Calculated properties

compound & space group & case & measured & functional & remark & result \\
\hline
hexagonal-diamond Ge & P63/mmc & +1.2% biaxial strain in the (10-10) plane & Ge (P63/mmc): a = 3.986, c = 6.577 Å (nanostructure, synchrotron X-ray diffraction); unstrained Ge (diamond, Fd-3m): density = 5.35 g/cm³ (293 K) & DFT-PBEsol & - & c lattice constant 6.675 Å; ρ 5.183 g cm⁻³; mean distance to the closest neighbouring atom 2.459 Å; minimum first-shell distance around Ge 2.459 Å; distance from germanium to the furthest atom in its first coordination sphere 2.492 Å; lattice strain Δd/d_0 of the (10-10) planes -0.504 % \\
VS & Fm-3m & - & VS (hexagonal, P63/mmc): density = 4.89 g/cm³ (theoretical density) & DFT-PBEsol & not the ground state & ρ 4.931 g cm⁻³; mean distance to the closest neighbouring atom 2.409 Å; lattice constant a 4.817 Å; mean S-site bond distance (CN = 6) 2.409 Å \\
hafnium tungsten vanadium carbide HfWVC3 & P-3m1 & at 10 GPa & - & MACE-MPA-0 (machine-learned potential) & - & atomic volume 10.3 Å³/atom \\
intermetallic MgAg2 & P63/mmc & - & - & DFT-r2SCAN & doubtful: it includes the strain energy of another functional's geometry & ΔE (vs. Fd-3m phase) -4.41 meV atom⁻¹ \\
HfMoN & Pmn21 & - & - & PET-OMAD-S (machine-learned potential) & - & atomic volume 13.2 Å³/atom \\
MnGeN2 (manganese germanium nitride) & P3m1 & (0001)-plane biaxial strain: +2%, cell clamped out of plane & unstrained MnGeN2 (Pna21): ordered moment = 3.5 μB (for Mn, 298 K) & DFT (LDA) & not the ground state & density of states within about 0.2 eV of the Fermi energy 0.577 states/eV per atom; ⟨v_F⟩ 2.302 10⁵ m/s; spin polarization near E_F -33.51 %; largest local magnetic moment (spin contribution) 2.227 Bohr magnetons \\
Al2In5P2As5 & R3m & uniaxially strained by +2% along [0001] & - & GFN1-xTB (tight binding) & - & total energy per atom referenced to zero strain 2.120 meV atom⁻¹; uniaxial stress (+ tensile, − compressive) 1.362 GPa \\
ordered W0.5Mo0.5Se2 & P-6m2 & - & - & DFT (LDA) & doubtful: it includes the strain energy of another functional's geometry & formation enthalpy -0.61 eV/atom \\
HfSSe & P3m1 & - & - & PBE+D3(BJ) & - & shear modulus (VRH average) 27.13 GPa; VRH Young's modulus 65.58 GPa; elastic constant C11 130.4 GPa; elastic constant C12 24.80 GPa; elastic constant C13 8.39 GPa \\
silver bismuth oxide AgBiO2 & C2/m & uniaxially strained by +2.4% along [001] & - & DFT-PBEsol & - & atomic volume 18.2 Å³/atom \\
intermetallic Fe3CoPt3Ni5 & Pmm2 & -1.5% biaxial strain parallel to (001) & - & EAM (force field) & - & total energy per atom referenced to zero strain 2.327 meV atom⁻¹; average in-plane normal stress (+ tensile, − compressive) -2.228 GPa \\
ordered Ge1.5Si1.5N4 & C2 & uniaxially strained by +2.4% along [001] & - & DFT-PBEsol & - & ε_s 10.7 \\
2H-WSe2 & P63/mmc & -2.4% biaxial strain in the (0001) plane & unstrained WSe2 (P63/mmc): highest zone-centre phonon = 310 cm⁻¹ (resonant Raman scattering) & PBE+D3(BJ) & without LO-TO splitting & highest Γ-point phonon frequency 311 cm⁻¹ \\
hexagonal La2O3 & P-3m1 & +1% uniaxial strain along [11-20] & - & DFT-PBEsol & - & total energy per atom referenced to zero strain 0.434 meV atom⁻¹; uniaxial stress (+ tensile, − compressive) 0.931 GPa \\
intermetallic NiFe & C2/m & - & NiFe (P4/mmm): volume = 11.49 Å³/atom (diffraction) & PET-OMat-S (machine-learned potential) & - & atomic volume 11.3 Å³/atom \\
h-boron nitride & - & uniaxially strained by -2.4% along [1-100] & - & DFT (LDA) & doubtful & directionally averaged hole effective mass (harmonic mean) 1.095 m0 \\
SbB7N8 & Amm2 & - & - & GFN1-xTB (tight binding) & without LO-TO splitting & highest Γ-point phonon frequency 1539 cm⁻¹ \\
bismuth ruthenium scandium oxide BiRuSc2O6 & R3 & - & - & LAK & doubtful: it includes the strain energy of another functional's geometry & formation enthalpy -2.46 eV/atom \\
willemite-II silicon nitride & I-43d & - & Si3N4 (γ, spinel, Fd-3m): band gap = 5.05 eV (direct) & PBE+D4 & - & computed E_g^dir 4.370 eV \\
ordered Si0.75Sn0.25 & P-4m2 & (001)-plane biaxial strain: +1.6%, cell clamped out of plane & - & DFT-PBE & - & computed bandgap 0.39 eV \\
B2 MgGd & - & - & volume = 27.96 Å³/atom (diffraction) & PET-OMat-S (machine-learned potential) & - & atomic volume 28.2 Å³/atom \\
ordered In0.5GaAl0.5O3 & R3 & -4.5% biaxial strain parallel to (0001) & - & DFT-PBEsol & - & atomic volume 9.6 Å³/atom \\
Ge5Si7 & Cm & - & - & PET-MAD-S 1.6 (machine-learned potential) & - & formation enthalpy 0.00 eV/atom \\
intermetallic W7Nb & P-4m2 & uniaxial [100] strain of +1.6%, laterally clamped & - & DFT-PBEsol & - & mean distance to the closest neighbouring atom 2.605 Å; minimum first-shell distance around W 2.519 Å; distance from tungsten to the furthest atom in its first coordination sphere 3.134 Å \\
scandium gallium aluminum oxide ScGa2AlO6 & R3 & lattice parameters set to ScIn2AlO6 values & - & DFT-PBEsol & - & average electron effective mass 0.30 m0 \\
W2MoS9 & Cmmm & - & - & LAK & doubtful: it includes the strain energy of another functional's geometry & formation enthalpy -0.06 eV/atom \\
ordered GaSe0.5S0.5 & P63mc & -1% biaxial strain parallel to (0001) & - & r2SCAN+D3(BJ) & - & directionally averaged hole effective mass (harmonic mean) 0.412 m0; total energy per atom referenced to zero strain 2.337 meV atom⁻¹; average in-plane normal stress (+ tensile, − compressive) -1.484 GPa \\
La2Ti2O7 & Cmc21 & +3.6% shear strain between [010] and [100] & - & DFT-PBEsol & - & average electron effective mass 1.44 m0 \\
rhombohedral barium titanium oxide & - & - & BaTiO3 (P4mm): formation enthalpy = -1659.8 kJ/mol (298 K) & DFT-r2SCAN & doubtful: it includes the strain energy of another functional's geometry & formation enthalpy -3.37 eV/atom \\
ReAg2Cl6 & R-3 & - & - & rev-vdW-DF2 & - & magnetic moment 0.33 μB per atom \\
titanium hafnium niobium oxide TiHf2NbO8 & P2 & - & - & DFT-PBEsol & - & lattice constant a 5.555 Å; lattice constant b 5.559 Å; c lattice constant 5.755 Å; ρ 6.657 g cm⁻³; mean distance to the closest neighbouring atom 1.993 Å; cell angle beta (conventional cell) 118.5 deg \\
MoLiPO5 & Pnma & - & - & SevenNet-0 (machine-learned potential) & - & atomic volume 11.7 Å³/atom \\